Cu3P2O8 (R3)
functional: AK13
remark: not the ground state
largest local spin magnetic moment μ_spin: 0.673 Bohr magnetons
experiment: Cu3P2O8 (P-1): ordered moment 0.68 μB (for Cu)

L12 Ni3Sn (Pm-3m), Sn-site W (W_Sn), 1 in 8
functional: BLYP
D(E) averaged from about 0.4 eV below to about 0.4 eV above EF: 0.563 states/eV per atom